DFT (PBE) run on η2-CuAl finished: mass density = 5.33 g/cm^3, formation energy ΔE_cp relative to the most competing phases = -11 meV per atom, cohesive energy per atom = 3.70 eV per atom, N(E_F) = 0.21 per eV per atom; vs experimental value: density 5.31 g/cm³ (η)
r2SCAN+rVV10 run on γ-manganese selenide finished: volume = 24.6 Å3/atom; vs experimental value: volume 24.70 Å³/atom (diffraction)
DFT (r2SCAN) run on Cs2Cu3O4 in R-3m finished: mass density = 5.25 g/cm^3, formation energy ΔE_cp relative to the most competing phases = 43 meV per atom, cohesive energy per atom = 3.70 eV per atom
DFT (r2SCAN) run on La6In2ON in #225 finished: net magnetization = 0.00 Bohr magnetons per atom